Relaxed structures from a DFT study of La on Si's site in Si2CN4 (Aea2)

They can include metastable forms and reference structures, such as a clean host or a free molecule. Learned potentials proposed many of the starting structures, and made any amorphous part.

A periodic cell (12 C, 1 La, 48 N and 23 Si atoms, charge +1, atomic moments summing to 1.3 μB), relaxed in DD-RSH-CAM with forces of up to 0.12 eV/Å left:
84
Lattice="10.9346 0 0 5.4673 -6.963 -7.2743 5.4673 6.963 -7.2743" pbc="T T T"
C 16.4 0.009 -14.359
C 10.925 -0.371 -13.475
N 10.984 0.639 -12.858
N 13.758 -1.175 -11.971
N 19.32 -1.171 -11.888
C 13.712 0.019 -11.932
C 19.113 0.01 -11.917
N 13.686 1.218 -11.856
N 18.889 1.188 -11.923
Si 15.907 -2.679 -9.764
Si 7.65 -4.088 -9.725
Si 13.209 -4.119 -9.701
Si 10.452 -2.812 -9.718
Si 11.486 2.827 -9.686
Si 16.945 2.906 -9.714
Si 8.749 4.175 -9.688
Si 14.214 4.164 -9.705
N 10.752 -1.172 -9.457
N 16.078 -1.034 -9.539
C 10.958 0.01 -9.486
C 16.353 0.126 -9.526
N 16.613 1.288 -9.461
N 11.165 1.19 -9.45
N 17.119 -3.603 -9.108
N 11.697 -3.762 -8.959
N 8.961 -3.26 -8.968
N 15.714 3.829 -8.951
N 14.438 -3.177 -8.929
N 12.985 3.248 -8.937
N 7.507 3.268 -8.938
N 10.253 3.793 -8.948
La 16.256 -5.311 -7.863
Si 11.5 -4.149 -7.293
Si 8.769 -2.841 -7.315
Si 14.146 -2.713 -7.294
Si 7.676 2.79 -7.295
Si 13.143 2.889 -7.267
Si 15.906 4.138 -7.274
Si 10.395 4.157 -7.274
N 11.207 -5.788 -7.089
N 8.296 -1.249 -7.066
N 13.866 -1.102 -7.095
C 8.16 -0.053 -7.127
C 13.658 0.08 -7.091
N 8.017 1.133 -7.145
N 5.374 5.772 -7.137
N 13.453 1.247 -7.04
N 10.658 5.81 -7.05
N 7.609 -3.887 -6.523
N 13.006 -3.744 -6.526
N 10.272 -3.198 -6.542
N 6.177 3.143 -6.522
N 11.643 3.253 -6.517
N 8.899 3.73 -6.537
N 14.393 3.797 -6.528
N 15.58 -3.254 -6.447
Si 10.412 -2.772 -4.876
Si 8.73 4.164 -4.888
Si 14.237 4.159 -4.861
Si 7.716 -4.157 -4.807
Si 13.144 -4.124 -4.839
Si 4.961 -2.822 -4.795
Si 6.03 2.806 -4.847
Si 11.479 2.876 -4.847
N 5.33 -1.19 -4.732
N 10.734 -1.119 -4.72
C 5.509 -0.007 -4.665
C 10.905 0.065 -4.681
N 5.694 1.169 -4.558
N 11.065 1.25 -4.578
N 6.212 -3.736 -4.073
N 11.654 -3.68 -4.103
N 3.453 -3.203 -4.067
N 8.92 -3.146 -4.09
N 7.549 3.174 -4.095
N 13.04 3.155 -4.145
N 4.82 3.788 -4.114
N 10.248 3.872 -4.149
N 2.952 -1.102 -2.258
N 8.355 -1.133 -2.249
C 2.595 0.027 -2.16
C 8.296 0.046 -2.194
N 2.171 1.167 -2.002
N 8.34 1.261 -2.042

A periodic cell (12 C, 48 N and 24 Si atoms), relaxed in DD-RSH-CAM with forces of up to 0.33 eV/Å left:
84
Lattice="10.9346 0 0 5.4673 -6.963 -7.2743 5.4673 6.963 -7.2743" pbc="T T T"
C 10.94 0.006 -14.332
C 16.406 -0.002 -14.332
N 13.862 -1.182 -11.891
N 19.348 -1.175 -11.877
C 13.67 -0.001 -11.913
C 19.141 0.004 -11.904
N 13.476 1.18 -11.894
N 18.933 1.182 -11.889
Si 7.674 -4.14 -9.679
Si 13.157 -4.137 -9.673
Si 10.413 -2.825 -9.678
Si 15.881 -2.805 -9.68
Si 11.471 2.816 -9.676
Si 16.933 2.837 -9.677
Si 8.74 4.145 -9.678
Si 14.194 4.15 -9.684
N 10.743 -1.185 -9.46
N 16.218 -1.164 -9.47
C 10.943 -0.005 -9.48
C 16.403 0.019 -9.485
N 11.141 1.176 -9.457
N 16.587 1.201 -9.458
N 11.647 -3.764 -8.921
N 17.108 -3.749 -8.921
N 8.91 -3.209 -8.919
N 14.377 -3.18 -8.919
N 7.502 3.216 -8.919
N 12.973 3.202 -8.917
N 10.239 3.755 -8.918
N 15.701 3.78 -8.922
Si 6.001 -4.139 -7.257
Si 11.476 -4.145 -7.254
Si 8.737 -2.822 -7.254
Si 14.205 -2.81 -7.25
Si 7.673 2.82 -7.256
Si 13.145 2.824 -7.251
Si 10.408 4.141 -7.252
Si 15.875 4.152 -7.252
C 8.206 -0.002 -7.067
N 8.01 1.178 -7.055
N 5.663 -5.776 -7.04
N 11.144 -5.786 -7.039
N 8.399 -1.183 -7.034
N 13.864 -1.175 -7.023
C 13.676 0.006 -7.047
N 13.486 1.187 -7.028
N 10.732 5.783 -7.036
N 16.219 5.787 -7.033
N 7.504 -3.762 -6.498
N 12.977 -3.757 -6.496
N 10.241 -3.208 -6.499
N 15.707 -3.2 -6.495
N 6.171 3.206 -6.494
N 11.642 3.206 -6.492
N 8.906 3.754 -6.494
N 14.374 3.767 -6.491
Si 7.674 -4.144 -4.832
Si 13.14 -4.139 -4.829
Si 4.942 -2.822 -4.827
Si 10.406 -2.819 -4.833
Si 6.01 2.815 -4.826
Si 11.472 2.823 -4.827
Si 8.739 4.144 -4.829
Si 14.209 4.147 -4.824
N 5.273 -1.183 -4.614
N 10.733 -1.176 -4.621
C 5.479 -0.005 -4.629
C 10.935 0.003 -4.638
N 5.685 1.175 -4.601
N 11.135 1.183 -4.613
N 6.172 -3.762 -4.069
N 11.64 -3.749 -4.069
N 3.44 -3.209 -4.068
N 8.909 -3.211 -4.072
N 7.512 3.201 -4.068
N 12.975 3.207 -4.071
N 4.777 3.754 -4.07
N 10.242 3.765 -4.07
N 2.942 -1.177 -2.192
N 8.332 -1.18 -2.235
C 2.736 0.002 -2.21
C 8.209 0.012 -2.211
N 2.528 1.18 -2.187
N 8.078 1.2 -2.151

A periodic cell (12 C, 1 La, 48 N and 23 Si atoms, charge -2, atomic moments summing to 0.5 μB), relaxed in r2SCAN with forces of up to 0.21 eV/Å left:
84
Lattice="10.9346 0 0 5.4673 -6.963 -7.2743 5.4673 6.963 -7.2743" pbc="T T T"
C 16.339 0.028 -14.361
C 10.973 -0.431 -13.343
N 10.895 0.543 -12.649
N 13.69 -1.194 -11.923
C 19.043 -0.004 -11.902
N 18.817 1.18 -11.915
N 19.231 -1.198 -11.841
C 13.668 0.015 -11.816
N 13.645 1.21 -11.65
Si 7.638 -4.114 -9.776
Si 15.876 -2.692 -9.774
Si 14.192 4.312 -9.753
Si 13.242 -4.174 -9.688
Si 10.437 -2.819 -9.732
Si 11.503 2.854 -9.736
Si 16.909 2.935 -9.745
Si 8.739 4.132 -9.73
N 10.773 -1.173 -9.465
N 16.178 -1.047 -9.538
C 10.975 0.02 -9.477
C 16.34 0.141 -9.521
N 11.173 1.211 -9.402
N 16.495 1.333 -9.442
N 17.082 -3.676 -9.204
N 11.668 -3.798 -9.001
N 8.929 -3.261 -9.009
N 14.355 -3.022 -8.994
N 7.5 3.205 -8.97
N 13 3.289 -8.981
N 10.247 3.791 -8.973
N 15.73 3.923 -8.989
La 16.297 -5.222 -7.647
Si 11.465 -4.114 -7.32
Si 8.646 -2.987 -7.301
Si 14.195 -2.715 -7.285
Si 7.668 2.733 -7.317
Si 13.162 2.925 -7.317
Si 10.375 4.157 -7.302
Si 15.94 4.162 -7.299
C 8.159 -0.112 -7.151
N 11.086 -5.749 -7.069
N 8.243 -1.312 -7.12
N 13.675 -1.108 -7.056
C 13.616 0.095 -7.083
N 8.088 1.103 -7.141
N 13.541 1.298 -7.049
N 5.601 5.721 -7.022
N 10.645 5.807 -7.042
N 7.591 -4.049 -6.565
N 12.969 -3.75 -6.573
N 10.255 -3.128 -6.603
N 6.144 3.05 -6.557
N 11.642 3.258 -6.559
N 8.865 3.737 -6.565
N 14.393 3.88 -6.572
N 15.616 -3.16 -6.534
Si 7.697 -4.168 -4.904
Si 13.119 -4.113 -4.896
Si 4.936 -2.868 -4.921
Si 10.379 -2.763 -4.926
Si 6.027 2.761 -4.854
Si 11.473 2.895 -4.88
Si 8.704 4.164 -4.898
Si 14.241 4.165 -4.887
N 10.768 -1.121 -4.7
C 10.885 0.079 -4.701
N 5.24 -1.211 -4.593
C 5.436 -0.028 -4.572
N 11.005 1.28 -4.648
N 5.603 1.171 -4.477
N 13.062 3.113 -4.212
N 4.837 3.822 -4.154
N 10.255 3.924 -4.197
N 6.184 -3.764 -4.124
N 11.621 -3.689 -4.144
N 3.429 -3.234 -4.101
N 8.892 -3.109 -4.141
N 7.562 3.11 -4.123
N 2.912 -1.172 -2.251
N 8.265 -1.029 -2.326
C 2.613 -0.007 -2.209
N 2.258 1.154 -2.097
C 8.75 0.077 -1.939
N 8.512 1.341 -1.889
